Simulation summary

Task: estimate the optB88-vdW result for Cs2Ta2W9S22 (Amm2).
Answer: net spin moment 0.0 Bohr magnetons per atom

Task: estimate the an optimally tuned hybrid with spin-orbit coupling result for sodium dimolybdate (C2/m).
Answer: computed band gap 6.1 eV

Task: estimate the hybrid DFT (HSE06) result for BaSrZrO4 (Pnma).
Answer: computed band gap 4.8 eV

Q: What does hybrid DFT (HSE06) give for Ag10Si4O13 (P-1)?
A: The computed band gap is 1.6 eV.

Q: What does G0W0 from r²SCAN (with r²SCAN's spin-orbit coupling added) give for GeSiO4 (P3121)?
A: The smallest direct bandgap in single-shot GW (G₀W₀) with spin–orbit effects is 8.32 eV and the computed G0W0+SOC direct–fundamental gap difference is 0.12 eV.

Q: What does RPBE give for the Co2NiGe3 (011) surface (Pnma) (remark: on (011), next to Co)?
A: The RPBE activation energy for H2* dissociation is 0.08 eV and the RPBE dissociative adsorption energy of H2 (adjacent fragments) is -0.07 eV.

Q: What does r²SCAN+rVV10 give for lithium gallate (Pnma)?
A: The mass density is 4.36 g/cc, the E_compound − E_competing phases is 58 meV/atom and the cohesion energy is 4.78 eV per atom.
Experimentally, LiGaO2 (phase not stated) has a density of 4.187 g/cm³ (single crystal, orthorhombic 2mm).

Task: estimate the hybrid DFT (HSE06) result for In6S7 (P21/m).
Answer: computed band gap 0.9 eV
Experiment gives In6S7 (P21/m) a band gap of 0.64 eV (single crystal, electrical conductivity and Hall coefficient against temperature).

Task: estimate the DFT (r2SCAN) result for Y3B10Se2 (I4/mmm) (no spin).
Answer: ΔH_f -0.6 eV per atom

Q: What does r²SCAN+rVV10 give for cubic zinc indium sulfide (Fd-3m)?
A: The net spin moment is 0.0 Bohr magnetons per atom.

Q: What does DFT (r2SCAN) give for Ti9In3O2 (C2/m)?
A: The net spin moment is 0.0 Bohr magnetons per atom.

Q: What does r²SCAN+rVV10 give for the Nb4O5 (110) surface (P42/nmc)?
A: The surface energy γ is 2.1 J m-2.